Calculated properties

compound	space group	case	method	remark	top zone-centre optical mode [1/cm]	measured
fluorite-type LaH2	Fm-3m	+1% biaxial strain in the (001) plane	r²SCAN	without LO-TO splitting	954	-
tetragonal Ta$_3$HfC$_4$	#123	-	PET-OMat-S (machine-learned potential)	without LO-TO splitting	622	-
antifluorite dipotassium monosulfide	-	-	GGA-PBEsol	without LO-TO splitting	169	-
tetragonal TaMo	#129	-	GGA-PBEsol	without LO-TO splitting	264	-
orthorhombic NbPd$_2$	#71	-	GGA-PBEsol	without LO-TO splitting	200	-
cubic dilithium sulfide	-	pressurized to 5 GPa	PET-OMAD-S (machine-learned potential)	without LO-TO splitting	436	Li2S (Fm-3m) at ambient pressure: highest zone-centre phonon 373 cm⁻¹ (powder, Raman spectroscopy)
CoCuAl3	P3m1	-	r²SCAN	without LO-TO splitting	391	-
D022 titanium trialuminide	-	uniaxial strain ∥ [001]: +0.8%	EAM (force field)	doubtful: it relaxed to a cell whose proportions differ from the given one's by over 8%; without LO-TO splitting	381	-
cubic LiAg$_2$Al	#225	-	GGA-PBEsol	without LO-TO splitting	368	-
RbICl2	R-3m	-	GGA-PBEsol	without LO-TO splitting	263	-
cubic ZrRuSb	#216	-	GGA-PBEsol	without LO-TO splitting	187	-
tetragonal Hf$_2$ZrTiN$_4$	#139	-	GGA-PBEsol	without LO-TO splitting	551	-